DFT results

DFT-LDA run on SrS6 in C2/c (remark: doubtful) finished: electron effective mass = 0.59 electron masses
AM05 run on rocksalt strontium sulfide finished: calculated band gap = 2.5 eV; vs experiment: band gap 4.1 eV
GGA-PBEsol run on GaNi2O4 in I4_1/amd, platinum dopant on a nickel site (PtNi), 1 in 8 finished: density of states within about 0.4 eV of the Fermi level = 0.403 states/eV per atom, spin polarisation near the Fermi level = 53.54 %, net spin moment of the cell = 12 μB, largest spin moment on one atom = 1.458 μB
r²SCAN run on YScIn2N4 in C2/m, Lu substituting for Sc, 1 in 4 finished: substitution energy = 0.0 eV
HSE run on Ir4Ru(110) slab in I4/m, 4.3 Å film finished: work function = 5.0 eV
r²SCAN+rVV10 run on ordered Al1.5Ga0.5Te5 in Cm finished: electron effective mass = 0.29 electron masses
HSE run on InPt2Sc(110) slab in P4/mmm, 21.9 Å film finished: work function = 4.3 eV
r²SCAN run on Pd2Ge in P31m, As substituting for Ge (site 2 of 2), 1 in 9 finished: lattice constant a = 6.670 Å, lattice constant c = 3.524 Å, mean distance from the doped site to its 9 nearest neighbours = 2.652 Å, change in volume per atom = 0.342 %